Simulation summary

## TiCu7Al5 (space group C2), Si substituting for Al (next to 6 Cu), 1 in 10
HISS results
mean density of states in a window of roughly ±0.4 eV centred on E$_{F}$: 0.236 states/eV per atom

## MgAgCl3 (space group P-31m), (10-10) surface, 22.7 Å film
HSE06 results
calculated bandgap energy: 4.58 eV

## ordered Mg$_{0.5}$Zn$_{0.5}$MoN$_{2}$ (space group P$\bar{3}$m1), neutral nitrogen monovacancy (VN) (next to 3 Mg and 3 Mo), 32 atoms/cell
HSE06 results
remark: doubtful: the cell's symmetry or starting geometry may have kept it from a lower structure
calculated energy gap between occupied and unoccupied states: 0.000 eV

## TiVMoCo (space group P4mm)
MACE-MPA-0 (machine-learned potential) results
volume per atom: 13.9 Å³ per atom

## delafossite YCuO$_{2}$ (space group R$\bar{3}$m), yttrium-site tin (SnY), substitution level 1/7
LC-ωPBE results
remark: doubtful
calculated largest spacing between adjacent energy levels near the Fermi level: 5.827 eV
experiment: undoped YCuO2 (phase not stated): optical gap 3.5 eV

## USb$_{2}$ (uranium diantimonide) (space group P4/nmm), antimony-site silicon (SiSb) (5-fold site), substitution level 1/16
TASK results
mean density of states in a window of roughly ±0.4 eV centred on E$_{F}$: 1.132 states/eV per atom
spin polarization near E$_{F}$: 7.39 %
net spin magnetic moment per cell: 0.398 Bohr magnetons
highest spin moment of any atom: 2.221 Bohr magnetons

## Na2LiPSe4 (space group I-4), (100) surface, 3.6 Å film
HISS results
ionization potential (IP): 6.44 eV

## ordered LaRh$_{2}$Ge$_{1.5}$Si$_{0.5}$ (space group P$\bar{4}$m2), neutral germanium monovacancy (VGe) (5-fold site), 30 atoms/cell
HSE06 results
mean density of states in a window of roughly ±0.4 eV centred on E$_{F}$: 0.412 states/eV per atom

## (11$\bar{2}$0) La$_{2}$YSc surface (space group R3m), 7.0-Å-thick slab
BLYP results
remark: doubtful: it includes the strain energy of another functional's geometry
surface formation energy: 0.76 J/m^2

## (11$\bar{2}$0) ordered In$_{0.25}$Al$_{0.75}$P$_{0.5}$Sb$_{0.5}$ surface (space group R3m), 10.5-Å-thick slab
HSE06 results
calculated bandgap energy: 1.28 eV

## (10$\bar{1}$0) CaCu$_{2}$Al surface (space group P6$_{3}$/mmc), 3.6-Å-thick slab
HSE06 results
mean density of states in a window of roughly ±0.2 eV centred on E$_{F}$: 0.436 states/eV per atom

## Pt$_{2}$Ni$_{3}$CuAl$_{6}$ (space group Cm), platinum-site cobalt (CoPt) (next to 8 Al, 1 Cu, 4 Ni and 1 Pt), substitution level 1/6
PBEsol results
mean density of states in a window of roughly ±0.4 eV centred on E$_{F}$: 0.351 states/eV per atom

## Y$_{4}$Zn$_{2}$Ge$_{2}$AsN$_{7}$ (space group P1), middle dopant pair
LDA results
remark: doubtful: the cells may differ in a second way, such as a distortion that only some of them made, so their differences needn't come from the stated change
calculated largest spacing between adjacent energy levels near the Fermi level: 0.975 eV
calculated energy gap between occupied and unoccupied states: 0.975 eV

## ScOF (scandium oxyfluoride) (space group Fddd), neutral fluorine monovacancy (VF), 48-atom cell, μ$_{i}$ = μ$_{i}$(pure element)
LDA results
remark: doubtful: it includes the strain energy of another functional's geometry
ΔE$_{f}$: 6.96 eV

## TaTi$_{3}$Si$_{2}$Ge$_{2}$ (space group Pmm2)
vdW-DF-cx results
mean density of states in a window of roughly ±0.4 eV centred on E$_{F}$: 0.572 states/eV per atom

## La$_{2}$RhSe (space group R$\bar{3}$m), selenium-site sulfur (SSe), substitution level 1/7
PBEsol results
mean density of states in a window of roughly ±0.4 eV centred on E$_{F}$: 0.515 states/eV per atom

## La$_{2}$Ni$_{3}$IrSn$_{4}$ (space group C222)
optB88-vdW results
mean density of states in a window of roughly ±0.4 eV centred on E$_{F}$: 0.653 states/eV per atom

## BaBi$_{2}$O$_{4}$ (space group C2/m)
rev-vdW-DF2 results
volume per atom: 19.3 Å³ per atom

## (11$\bar{2}$0) B$_{4}$PAsSb$_{2}$ surface (space group R3m), 5.2-Å-thick slab
r2SCAN results
surface formation energy: 1.28 J/m^2

## (110) Sc$_{3}$MoN$_{4}$ surface (space group P2/c), 7.9-Å-thick slab
HSE06 results
calculated bandgap energy: 0.54 eV

## TlNiO$_{3}$ (thallium nickelate) (space group Pnma)
r2SCAN results
volume per atom: 10.6 Å³ per atom
experiment: TlNiO3 (P21/c): volume 10.66 Å³/atom (diffraction)

## Mo$_{2}$Al$_{2}$B$_{7}$C (space group P1), middle dopant pair
HSE06 results
remark: doubtful: it includes the strain energy of another functional's geometry
E(pair) − E(isolated defects): -0.056 eV

## In$_{2}$CrAlO$_{6}$ (space group R3), aluminum-site mercury (HgAl), substitution level 1/4
HISS results
net spin magnetic moment per cell: 11 Bohr magnetons
highest spin moment of any atom: 2.623 Bohr magnetons

## AgNCO (space group Cmcm)
HSE06+D3(BJ) results
enthalpy of formation: 0.46 eV/atom